Within DFT-r2SCAN, Ag8SF6 (space group R-3) is found to have a hole mass (harmonic mean over directions) of 1.225 m_e.
Within DFT-r2SCAN, Ti5Pt (space group C2/m) (keeping the V5Pt lattice) is found to have an elastic Debye temperature of 287.8 K.
Within PET-OMat-S (machine-learned potential), LuNi6Se8 (space group Fm-3m) is found to have a lowest optical phonon at the zone centre (negative if imaginary) of 59.95 cm⁻¹.
C14H16Cu2N8S4 (space group P-1) (at 1 GPa) was studied in HLE16, where its net moment equals 0.05 μB/atom.
In8Al2N8BiSb (space group Pm) was studied in DFT-r2SCAN, where its density of states within about 0.4 eV of the Fermi level equals 0.124 states/eV per atom.
Within DFT-PBEsol, MnRu3 (space group Pmmn) is found to have a volume of 12.6 Å³/atom.
ScTaS4 (space group P2/m) was studied in rVV10, where its lowest optical phonon at the zone centre (negative if imaginary) equals -123.5 cm⁻¹.
La4IrO7 (space group C2/m) (at 8 GPa) was studied in MS-B86bl, where its density of states within about 0.4 eV of the Fermi level equals 0.223 states/eV per atom.
Nb3MoCu2Al6 (space group P3m1) was studied in r2SCAN-L, where its density of states within about 0.4 eV of the Fermi level equals 0.337 states/eV per atom.
Al2PAs (space group Pmn2_1) was studied in mBJ (remark: doubtful), where its mean electron mass equals 0.35 m_e.
Ba4Au8SnBiAs6 (space group I-42m) was studied in DFT-r2SCAN, where its energy of formation equals -0.62 eV/atom.
rhombohedral HoOF was studied in TASK, where its net moment equals 1.33 μB/atom.
CoNiAl2 (space group Pmma) was studied in DFT-PBEsol, where its energy of formation equals -0.64 eV/atom.
Within GFN1-xTB (tight binding), Pb4SnSe3Te2 (space group I4mm) (+2% biaxial strain in the (001) plane) is found to have an energy relative to the unstrained cell of 18.74 meV/atom and a mean in-plane stress, positive in tension of 5.292 GPa.
C6Cl6 (space group P21/c) was studied in TPSSh, where its theoretical band gap equals 4.17 eV.
C4Se6 (space group P21/c) was studied in rVV10, where its volume equals 22.3 Å³/atom.
Within HSE03, layered LiCrO2 (under uniaxial strain of +1.6% in the [0001] direction, other dimensions fixed) (remark: not the ground state) is found to have a net moment of 0.75 μB/atom.
Within DFT-PBEsol, Sc2W (space group I4/mmm) (keeping the U2W lattice) is found to have a density of states within about 0.2 eV of the Fermi level of 1.184 states/eV per atom and a mean Fermi velocity of 2.637 10⁵ m/s.
Measurements on BNH2 (P43212) at ambient pressure find a highest zone-centre phonon of 3442 cm⁻¹ (105 K, ATR infrared spectroscopy). BNH2 (space group P4_32_12) (at 1 GPa) was studied in PET-MAD-S 1.6+D3(BJ) (machine-learned potential) (remark: without LO-TO splitting), where its top optical phonon equals 3567 cm-1.
IrCo2CuAl4 (space group R-3m) was studied in MACE-MPA-0 (machine-learned potential) (remark: without LO-TO splitting), where its top optical phonon equals 333 cm-1.
Ca2Ni4AgBi3 (space group P-4m2) (keeping the Ca2Ni4AgSb3 lattice) was studied in DFT-HSE06, where its theoretical band gap equals 0.00 eV.
K2IrBr6 (space group Fm-3m) was studied in DFT (LDA), where its density of states within about 0.2 eV of the Fermi level equals 0.858 states/eV per atom.
RhPtCuAl3 (space group Pmm2) was studied in LAK, where its density of states within about 0.2 eV of the Fermi level equals 0.479 states/eV per atom.
Within DFT-HSE06, Sr2Mg2ZnHg3Si4 (space group Cm) is found to have an energy of formation of -0.19 eV/atom.